According to DFT (PBEsol), sulfur substituting for chlorine (site 4 of 4) in Ba$_{2}$Zr$_{6}$BCl$_{17}$ in I4/m, No. 87 (substitution level 1/17) has a cell parameter a of 11.55 Å, a c lattice constant of 9.742 Å, an average distance from the dopant site to its 2 nearest neighbors of 2.461 Å and a relative change in mean atomic volume of -0.311 %.

At the DFT (PBE) level, phosphorus substituting for silicon (site 5 of 5) in SnSi$_{5}$C$_{6}$ in P3m1, No. 156 (substitution level 1/15) shows a cell parameter a of 3.174 Å, a c lattice constant of 15.65 Å, an average distance from the dopant site to its 4 nearest neighbors of 1.852 Å and a relative change in mean atomic volume of -0.345 %.

At the DFT (PBEsol) level, antimony substituting for silicon (site 2 of 3) in CSi$_{7}$ in R3, No. 146 (substitution level 1/28) shows a cell parameter a of 8.823 Å, a c lattice constant of 5.654 Å, a mean dopant–nearest-neighbour distance of 2.193 Å and a relative change in mean atomic volume of 2.089 %.

According to DFT (PBEsol), a (110) film of RuRhAl2 (about 10 Å thick) has a cell parameter a of 4.202 Å, a unit-cell parameter b of 5.951 Å, an avg. NN distance r$_{NN}$ of 2.548 Å and a height difference Δz between the highest and lowest atoms of 8.409 Å.

When Ir (fcc, Fm-3m) is measured, the density is 22.5 g/cm³ (293 K). According to DFT (PBE), hcp Ir in P6$_{3}$/mmc, No. 194 has a cell parameter a of 2.745 Å, a c lattice constant of 4.447 Å, a mass density of 21.99 g cm⁻³, an avg. NN distance r$_{NN}$ of 2.731 Å and a minimum nearest-neighbour distance of 2.731 Å.

At the r2SCAN meta-GGA level, Se substituting for F in Ta2F in Fmmm (1 in 12) shows a cell parameter a of 3.377 Å, a unit-cell parameter b of 4.365 Å, a c lattice constant of 13.22 Å, an average distance from the dopant site to its 2 nearest neighbors of 2.393 Å and a relative change in mean atomic volume of 1.819 %.

At the DFT (PBE) level, bismuth substituting for tin in lead-tin yellow type I (Pb$_{2}$SnO$_{4}$) in P4$_{2}$/mbc, No. 135 (substitution level 1/4) shows a cell parameter a of 8.990 Å, a c lattice constant of 6.586 Å, an average distance from the dopant site to its 6 nearest neighbors of 2.268 Å and a relative change in mean atomic volume of 3.125 %.

At the DFT (PBE) level, RuPtGeSi in P2$_{1}$, No. 4 shows a cell parameter a of 4.865 Å, a unit-cell parameter b of 4.831 Å, a c lattice constant of 4.892 Å, a mass density of 11.46 g cm⁻³, an avg. NN distance r$_{NN}$ of 2.532 Å and a cell angle beta (conventional cell) of 90.94 degrees.

At the DFT (PBEsol) level, ordered NbAs$_{0.5}$P$_{0.5}$ in Cm, No. 8 shows a cell parameter a of 11.94 Å, a unit-cell parameter b of 3.368 Å, a c lattice constant of 10.18 Å and a cell angle beta (conventional cell) of 106.4 degrees.

According to DFT (PBEsol), K$_{2}$ZrWO$_{6}$ in P4/mmm, No. 123 has a cell parameter a of 4.024 Å and a c lattice constant of 8.158 Å.

According to DFT (PBEsol), antimony substituting for selenium in Mg$_{2}$HgS$_{2}$Se in P3m1, No. 156 (substitution level 1/4) has a cell parameter a of 4.103 Å, a c lattice constant of 10.23 Å, an average distance from the dopant site to its 4 nearest neighbors of 2.707 Å and a relative change in mean atomic volume of 0.951 %.

At the DFT (PBE) level, arsenic substituting for germanium in A15 Nb$_{3}$Ge (substitution level 1/8) shows a cell parameter a of 5.156 Å, an average distance from the dopant site to its 12 nearest neighbors of 2.877 Å and a relative change in mean atomic volume of -0.133 %.

At the DFT (PBEsol) level, AuLaO$_{2}$ in P6$_{3}$/mmc, No. 194 shows a cell parameter a of 3.849 Å and a c lattice constant of 11.79 Å.

At the DFT-LDA level, ordered W$_{0.5}$Mo$_{0.5}$N in P3m1, No. 156 shows a cell parameter a of 2.818 Å, a c lattice constant of 11.32 Å, a mass density of 13.13 g cm⁻³, an avg. NN distance r$_{NN}$ of 2.133 Å and a minimum nearest-neighbour distance of 2.108 Å.

According to PBE+D3(BJ), tantalum substituting for molybdenum (site 3 of 3) in ordered W$_{0.25}$Mo$_{0.75}$S$_{2}$ in Pmm2, No. 25 (substitution level 1/6) has a cell parameter a of 3.177 Å, a unit-cell parameter b of 11.94 Å, a c lattice constant of 5.502 Å, an average distance from the dopant site to its 6 nearest neighbors of 2.429 Å and a relative change in mean atomic volume of 0.536 %.

When ScAu2 (I4/mmm) is measured, a = 3.508, c = 8.725 Å (MoSi2 type). According to DFT (PBEsol), ScAu$_{2}$ in I4/mmm, No. 139 has a cell parameter a of 3.513 Å, a c lattice constant of 8.724 Å, a mass density of 13.54 g cm⁻³, an avg. NN distance r$_{NN}$ of 2.854 Å and a minimum nearest-neighbour distance of 2.850 Å.

At the r2SCAN meta-GGA level, molybdenum substituting for titanium in Hf$_{2}$ZrTi$_{2}$N$_{5}$ in C2/m, No. 12 (substitution level 1/6) shows a cell parameter a of 9.924 Å, a unit-cell parameter b of 4.445 Å, a c lattice constant of 7.016 Å, an average distance from the dopant site to its 6 nearest neighbors of 2.283 Å and a relative change in mean atomic volume of 0.279 %.

At the DFT (PBE) level, Ga substituting for Si in Cr3Si in Pm-3n (1 in 8) shows a cell parameter a of 4.520 Å, an average distance from the dopant site to its 12 nearest neighbors of 2.555 Å and a relative change in mean atomic volume of 0.653 %.

According to r2SCAN meta-GGA, WMo$_{2}$Si$_{6}$ in C222, No. 21 has a cell parameter a of 4.585 Å, a unit-cell parameter b of 7.936 Å, a c lattice constant of 6.586 Å, a mass density of 7.543 g cm⁻³, an avg. NN distance r$_{NN}$ of 2.555 Å and a minimum nearest-neighbour distance of 2.546 Å.

According to DFT-LDA, Cd substituting for Pb in Ca2Au2Pb in P4/mbm (1 in 6) has a cell parameter a of 7.818 Å, a c lattice constant of 3.762 Å, an average distance from the dopant site to its 14 nearest neighbors of 3.395 Å and a relative change in mean atomic volume of -0.464 %.

At the DFT (PBEsol) level, ruthenium substituting for iridium in IrCo$_{3}$GeSi$_{3}$ in R3, No. 146 (substitution level 1/4) shows a cell parameter a of 6.377 Å, a c lattice constant of 7.907 Å, an average distance from the dopant site to its 13 nearest neighbors of 2.603 Å and a relative change in mean atomic volume of -0.161 %.

When GaAs (F-43m) is measured, a = 5.653 Å (300 K, bulk). At the DFT (PBEsol) level, zinc-blende GaAs in F$\bar{4}$3m, No. 216 shows a cell parameter a of 5.662 Å.

According to DFT (PBEsol), S substituting for P in wurtzite AlP in P63mc (1 in 18) has a cell parameter a of 3.875 Å, a c lattice constant of 6.296 Å, an average distance from the dopant site to its 4 nearest neighbors of 2.427 Å and a relative change in mean atomic volume of -0.295 %.

When BaTeO3 (P21/m) is measured, a = 4.633, b = 5.943, c = 7.104 Å (X-ray diffraction, on the paper's own axes). At the r2SCAN meta-GGA level, BaTeO$_{3}$ in P2$_{1}$/m, No. 11 shows a cell parameter a of 4.623 Å, a unit-cell parameter b of 5.937 Å, a c lattice constant of 7.094 Å, a mass density of 5.559 g cm⁻³, an avg. NN distance r$_{NN}$ of 2.047 Å and a cell angle beta (conventional cell) of 106.2 degrees.

At the DFT (PBEsol) level, CdZnSSe in P3m1, No. 156 shows a cell parameter a of 4.009 Å, a c lattice constant of 6.716 Å, a mass density of 5.130 g cm⁻³, an avg. NN distance r$_{NN}$ of 2.438 Å and a minimum nearest-neighbour distance of 2.406 Å.

According to DFT (PBE), antimony substituting for tin in SnS$_{2}$ in I4$_{1}$/amd, No. 141 (substitution level 1/8) has a cell parameter a of 7.470 Å, a c lattice constant of 10.57 Å, an average distance from the dopant site to its 6 nearest neighbors of 2.666 Å and a relative change in mean atomic volume of 0.403 %.

At the r2SCAN meta-GGA level, gallium substituting for magnesium in ordered Mg$_{0.5}$Zn$_{0.5}$Se in P3m1, No. 156 (11.1% Ga substitution) shows a cell parameter a of 4.105 Å, a c lattice constant of 6.747 Å, an average distance from the dopant site to its 4 nearest neighbors of 2.554 Å and a relative change in mean atomic volume of 0.401 %.

At the r2SCAN meta-GGA level, yttrium substituting for hafnium in monoclinic HfO$_{2}$ in P2$_{1}$/c, No. 14 (substitution level 1/8) shows a cell parameter a of 5.187 Å, a unit-cell parameter b of 5.179 Å, a c lattice constant of 5.303 Å, an average distance from the dopant site to its 7 nearest neighbors of 2.270 Å and a relative change in mean atomic volume of 2.826 %.

At the DFT (PBEsol) level, BaTaO$_{3}$ in Pm$\bar{3}$m, No. 221 shows a cell parameter a of 4.073 Å.

At the DFT (PBEsol) level, BGaAlSb$_{3}$ in P3m1, No. 156 shows a cell parameter a of 4.125 Å, a c lattice constant of 10.26 Å, a mass density of 5.191 g cm⁻³, an avg. NN distance r$_{NN}$ of 2.466 Å and a minimum nearest-neighbour distance of 2.277 Å.

At the DFT (PBE) level, sulfur substituting for chlorine in TlCl in Fm$\bar{3}$m, No. 225 (substitution level 1/16) shows a cell parameter a of 6.481 Å, an average distance from the dopant site to its 6 nearest neighbors of 3.087 Å and a relative change in mean atomic volume of -2.121 %.

According to DFT (PBEsol), tantalum substituting for niobium (site 2 of 2) in NbSiC$_{2}$ in P6$_{3}$mc, No. 186 (8.33% Ta substitution) has a cell parameter a of 3.195 Å, a c lattice constant of 22.02 Å, an average distance from the dopant site to its 4 nearest neighbors of 2.074 Å and a relative change in mean atomic volume of 0.019 %.